Simulation summary

| crystal | symmetry | system | functional | remark | volume per atom [Å3/atom] | measured |
|---|---|---|---|---|---|---|
| BaSeO3 | P21/m | - | r2SCAN | - | 17.5 | - |
| PoSe2 | C2/m | - | optB86b-vdW | doubtful: it relaxed to a cell whose proportions differ from the given one's by over 8% | 28.2 | - |
| Ba4 C2 Cu1 Li1 O10 | I-42m | - | HSE06 | - | 14.1 | - |
| C1 N1 Nb2 | Pmma | - | r2SCAN | - | 10.9 | - |
| B1 Pt3 Zr1 | Pm-3m | - | GAM | - | 15.4 | - |
| bismuth selenide (Bi2Se3) | P21/m | biaxially strained by -4.5% in the (100) plane | SCAN+rVV10 | - | 29.2 | unstrained Bi2Se3 (R-3m): volume = 28.38 Å³/atom (diffraction) |
| Al1 Pt6 Ti1 | P4/mmm | - | r2SCAN-L | - | 15.2 | - |
| Hf1 Pt2 Zr3 | P4mm | - | PBEsol | - | 19.2 | - |
| In1 Ir1 O4 | P21/c | - | r2SCAN | - | 11.7 | - |
| CaCu2Sn2 | C2/m | -0.5% uniaxial strain along [001] | LDA | - | 20.0 | - |
| Ge1 Ni1 Zr2 | P21/m | - | N12 | - | 17.4 | - |
| Bi1 In1 O2 | R-3m | - | SG4 | - | 16.7 | - |
| half-Heusler NbIrGe | - | - | PBEsol | - | 17.6 | NbIrGe (Pnma): volume = 15.52 Å³/atom (diffraction) |
| magnesium zirconate (MgZrO3) | Imma | - | PBEsol | - | 11.8 | - |
| Ca1 O8 Tc2 | P-3m1 | - | r2SCAN+D3(BJ) | - | 15.5 | - |
| tetragonal perovskite barium metaplumbate | - | biaxially strained by -2% in the (100) plane | MACE-MPA-0 (machine-learned potential) | - | 16.0 | unstrained BaPbO3 (C2/m): volume = 15.47 Å³/atom (diffraction) |